First-principles data

| crystal | symmetry | experiment | theory | remark | electron band mass [m_0] |
|---|---|---|---|---|---|
| B3 AgBr | - | AgBr (Fm-3m): electron mass = 0.282 mₑ (a polaron mass, not the bare band mass, by cyclotron resonance) | PBE | - | 0.21 |
| Rb2Te | P63/mmc, hexagonal | - | vdW-DF-cx | - | 0.23 |
| ordered Hf0.5Zr0.5O2 | R-3m, rhombohedral | - | SCAN | - | 0.93 |
| Se | P3121 | - | r²SCAN+D3(BJ) | doubtful: it relaxed to a cell whose proportions differ from the given one's by over 8% | 0.22 |